Computed values

Within TPSS, monoclinic HfZr₂N₃ (space group C2/m) (under uniaxial strain of -2% in the [001] direction) is found to have a calculated band gap of 0.00 eV. cubic ZnS ((111) biaxial strain, ε = -0.5%) was studied in DFT (PBEsol), where its energy relative to the unstrained cell equals 0.539 meV/atom and its mean in-plane stress, positive in tension equals -0.851 GPa. CuInSe2 (space group P-4m2) (at 1 GPa) was studied in PET-MAD-S 1.6 (machine-learned potential), where its volume equals 24.2 Å³ per atom. As measured, CuInSe2 (I-42d) at ambient pressure has a volume of 24.24 Å³/atom (diffraction). Within r2SCAN meta-GGA, NbMn6O12 (space group R-3) is found to have a net moment of 1.21 μB per atom. hexagonal LuS (space group P6₃/mmc) was studied in DFT (PBE), where its density of states within about 0.2 eV of the Fermi level equals 0.613 states/eV per atom, its mean Fermi velocity equals 4.260 10⁵ m/s, its shear modulus (Hill average) equals 52.23 GPa, its Young's modulus (Hill average) equals 133.5 GPa and its energy relative to the rocksalt structure equals 91.85 meV/atom. Within AM05, KMgBi (space group P4/nmm) is found to have a lowest optical phonon at the zone centre (negative if imaginary) of 52.89 cm⁻¹. Within PET-OMat-S (machine-learned potential), monoclinic PbGeSi₁₀ (space group Cm) (remark: without LO-TO splitting) is found to have a top optical phonon of 483 cm⁻¹. Within RPBE, face-centered cubic Ti (remark: doubtful: it includes the strain energy of another functional's geometry) is found to have an energy relative to the hcp structure of 60.00 meV/atom.